Calculated properties

1. YbPdSb in F-43m: HISS volume 24.4 Å³/atom; vs expt.: volume 22.58 Å³/atom (diffraction)
2. tetragonal Au2Ba2CdMg4Zn in P4mm, #99, 1/1 superlattice: SevenNet-0 (machine-learned potential) (remark: doubtful: it relaxed to a cell whose proportions differ from the given one's by over 8%) volume 27.4 Å³/atom
3. cubic CoRh3 in Pm-3m, #221: PBEsol volume 12.9 Å³/atom
4. orthorhombic LaMnRh2Y in Pmmm, #47, 1/1 superlattice: PET-OMat-S (machine-learned potential) volume 21.2 Å³/atom
5. triclinic BaSb4Sr in P-1, #2, 2/2 superlattice: PET-OMat-S (machine-learned potential) volume 34.5 Å³/atom
6. Zr2MnZn in P4/mmm: MS1 volume 17.3 Å³/atom
7. tetragonal Al2NbTi in P4/mmm, #123, 1/1 superlattice: BLYP volume 17.1 Å³/atom
8. sudovikovite (PtSe2): rev-vdW-DF2 volume 20.6 Å³/atom; vs expt.: volume 20.18 Å³/atom (diffraction)
9. ScTiGe in P4/nmm: rSCAN volume 18.5 Å³/atom
10. hexagonal MoN4W in P-6m2, #187, 2/2 superlattice: r²SCAN volume 9.5 Å³/atom
11. rhombohedral SeTe2Ti3 in R32, #155: r²SCAN volume 19.9 Å³/atom
12. orthorhombic AgCuNb10 in Cmmm, #65, 2/2 superlattice: PBEsol volume 16.9 Å³/atom
13. Ca2Mg4Se3S3 in P2/c, 2 + 2 superlattice: SCAN volume 20.6 Å³/atom
14. tetragonal Fe3Hf2IrTi2 in P4mm, #99, 2/2 superlattice: r²SCAN (remark: doubtful) volume 14.9 Å³/atom
15. tetragonal Mo2B in I4/mcm: HSE06 volume 12.0 Å³/atom; vs expt.: volume 12.15 Å³/atom (diffraction)
16. orthorhombic Mg3Se2Te2Zn in Pmm2, #25: r2SCAN+D4 volume 28.5 Å³/atom